DFT results

Calculations on HgCdSSe (P2221) (1:1 superlattice) with r²SCAN (remark: doubtful: the gap is so narrow that the bands may be inverted) yield an electron effective mass of 0.04 electron masses.
With LDA, we obtain for SiGeS4 (Pccm) (1:1 superlattice) an electron effective mass of 0.63 electron masses.
With GLLB-SC, we obtain for BaFCl (P4/nmm) an electron effective mass of 0.55 electron masses.
Calculations on 2H-CuScO2 (P63/mmc) with PW91 yield an electron effective mass of 1.01 electron masses.
Calculations on Cs2CdPbBr6 (P4/mmm) (1 + 1 superlattice) with PBEsol+D3 yield an electron effective mass of 0.30 electron masses.
With PBE, we obtain for tetragonal BaO2 an electron effective mass of 0.59 electron masses.
Calculations on Cs2SnCdI6 (P4/m) with LDA yield an electron effective mass of 0.37 electron masses.
When SrTiO3 (Pm-3m) is measured, the electron mass is 1.5 mₑ (a cyclotron mass, at a low temperature, by quantum oscillations, on electron-doped single crystals). With PBE, we obtain for cubic SrTiO3 (Pm-3m) an electron effective mass of 0.56 electron masses.
Calculations on Mg2TeSe (P4/nmm) (2:2 superlattice) with PBEsol (remark: doubtful) yield an electron effective mass of 0.24 electron masses.
With PBE, we obtain for AlGaSbAs (Cm) (2:2 superlattice) (remark: doubtful) an electron effective mass of 0.08 electron masses.
With BLYP, we obtain for GaCuSeS (I212121) (3:3 superlattice) an electron effective mass of 0.06 electron masses.
Calculations on the magnesium zinc oxide MgZnO2 (P3m1) (1:1 superlattice) with PBEsol+D3(BJ) yield an electron effective mass of 0.24 electron masses.
With r²SCAN, we obtain for Al2AsP (P3m1) (3:3 superlattice) an electron effective mass of 0.38 electron masses.
With PBEsol, we obtain for Cs2IBr (Pmmm) (3 + 3 superlattice) an electron effective mass of 0.30 electron masses.
Calculations on the lithium tantalum oxide LiTaO3 (R-3c) with PBE (remark: doubtful) yield an electron effective mass of 0.64 electron masses.
With PBEsol, we obtain for Pb4TeSSe2 (P21/m) (2:2 superlattice) (remark: doubtful: the gap is so narrow that the bands may be inverted) an electron effective mass of 0.11 electron masses.